First-principles data

r2SCAN+rVV10 predicts that the (100) surface of Mo3Co3N (Fd-3m) has a surface energy of 3.3 J/m².

hybrid DFT (HSE06) predicts that hexagonal AlYO3 (P63cm) has a calculated band gap of 5.7 eV.

r2SCAN+U+rVV10 predicts that monoclinic CrICl2 (C2/m) has a density of 3.92 g/cm³ and an energy above competing phases of 9 meV/atom.

DFT (r2SCAN) predicts that the (01-18) rhombohedral Ta2ZrC2 surface (R-3m) has a surface energy of 2.6 J/m².

DFT (r2SCAN) gives the (11-20) surface of TbNi3Cu2 (P6/mmm) (no spin) a work function of 4.1 eV.

DFT (r2SCAN) gives tetragonal Zn12Er (I4/mmm) a density of 8.12 g/cm³, an energy above competing phases of -6 meV/atom and a states at Fermi level of 0.18 per eV per atom.

r2SCAN+U gives tetragonal MnCa4O5 (I4/m) a calculated band gap of 3.5 eV.

hybrid DFT (HSE06) gives Ba2(CN2)I2 (C2/m) a magnetic moment of 0.0 μB per atom.

HSE06, as a correction to r2SCAN+rVV10 predicts that the (010) surface of Cd4Te3Se (Pmm2) has an ionisation energy by HSE06 at the most stable face of 5.69 eV and an electron affinity by HSE06 of 4.21 eV.

r2SCAN+rVV10 gives the (311) monoclinic Au5Pd5Mn2 surface (C2/m) a surface energy of 1.6 J/m².

DFT (r2SCAN) predicts that NiRhGe2 (P21/m) has a volume of 14 Å³ per atom.

DFT (r2SCAN) predicts that triclinic In2O5P (P-1) has a magnetic moment of 0.0 μB per atom.

RPBE gives the (001) surface of SrLa4Pt4 (I4/m) (slab: large) an adsorption energy of H by RPBE of -0.07 eV, an adsorption energy of CO by RPBE of -0.708 eV and an adsorption energy of H less that of CO by RPBE of 0.64 eV.

r2SCAN+rVV10 predicts that tetragonal VZrGe (I4/mmm) has a formation energy of -0.8 eV per atom.

DFT (r2SCAN) gives triclinic Nb48Si15Sb (P1) a density of 7.56 g/cm³, an energy above competing phases of 26 meV/atom, a cohesive energy of 6.42 eV/atom and a states at Fermi level of 0.61 per eV per atom.

r2SCAN+rVV10 predicts that the (130) orthorhombic Pb3NaTe4 surface (Cmmm) has a surface energy of 0.4 J/m².

r2SCAN+rVV10 predicts that cubic GaPtV6 (Pm-3) has a density of 8.75 g/cm³, an energy above competing phases of 5 meV/atom, a cohesive energy of 5.20 eV/atom and a states at Fermi level of 0.92 per eV per atom.

DFT (r2SCAN) predicts that Y2C electride has a largest atomic moment of 0.02 μB, a magnetisation of 0.05 T and a size of the spin polarisation at Fermi level of 5 %.

In experiments on MoMgBa2O6 (Fm-3m), the band gap is 2.7 eV (powder, diffuse reflectance). hybrid DFT (HSE06) predicts that double perovskite MoMgBa2O6 has a calculated least direct gap of 3.50 eV and a calculated band gap with spin-orbit coupling of 3.45 eV.

DFT (r2SCAN) predicts that ScMn4P2 (P42/mnm) has a density of 5.73 g/cm³, an energy above competing phases of 40 meV/atom, a cohesive energy of 4.09 eV/atom and a states at Fermi level of 0.52 per eV per atom.

DFT (r2SCAN) gives the (0001) hexagonal Ru3Zr3Ge2B surface (P-62m) a surface energy of 2.4 J/m².

G0W0 with the Bethe-Salpeter equation (from r2SCAN) gives RbSbB2O6 (Pmn21) (remark: estimated for the indirect exciton, with the direct one at 5.80 eV) a calculated optical gap by G0W0 and the Bethe-Salpeter equation of 5.33 eV.

r2SCAN+U gives n = 3 Ruddlesden-Popper Ti3Ca4O10 a magnetic moment of 0.0 μB per atom.

DFT (r2SCAN) gives CdPo (F-43m) a magnetic moment of 0.0 μB per atom.

HSE06 with spin-orbit coupling where it matters, averaged at 300 K, over all directions gives TmAgTe2 (P-421m) (remark: without spin-orbit coupling) a mean hole mass in HSE06 of 0.39 mₑ.

Experiment gives CdSb2O6 (P-31m) a band gap of 3.48 eV (powder, diffuse reflectance). hybrid DFT (HSE06) gives trigonal CdSb2O6 (P-31m) a calculated least direct gap of 3.85 eV and a calculated band gap with spin-orbit coupling of 3.53 eV.

hybrid DFT (HSE06) gives MoTe7S8O32 (P1) a calculated band gap of 2.4 eV.

DFT (r2SCAN) predicts that tetragonal VSbO4 (I41md) has a volume of 11 Å³ per atom.

the study of doping limits (r2SCAN, against HSE06's band edges) gives tetragonal SnIn2CdP4 (I-42m) a n-type doping limit below the conduction-band bottom of -0.07 eV and a p-type doping limit above the valence-band top of 0.50 eV.

DFT (r2SCAN) gives tetragonal W3B2 (P4/mbm) (remark: −1.62 eV on another face) an adsorption energy of NH3 by r2SCAN of -1.26 eV.

In experiments on V2MnO4 (Fd-3m), the volume is 11.04 Å³/atom (diffraction). DFT (r2SCAN) gives tetragonal V2MnO4 (I41/amd) a volume of 11 Å³ per atom.

DFT (r2SCAN) predicts that tetragonal CuSrSeF (P4/nmm) (remark: no self-trapped carrier was found) has a hole self-trapping energy of 0.00 eV.